formula	space group	system	theory	E_f [eV atom⁻¹]	expt.
InS	-	two-dimensional structure	PBE+D3(BJ)	-0.53	-
Ti2Ga	P6_3/mmc, hexagonal	-	PBEsol	-0.45	formation enthalpy = -117 kJ/mol (powder, 298 K, direct synthesis calorimetry)
HfZrTi2Ge4	Pmm2, orthorhombic	1:1 superlattice	PBEsol	-0.56	-
PtNiSi2	Pmc2_1, orthorhombic	-	PBE	-0.59	-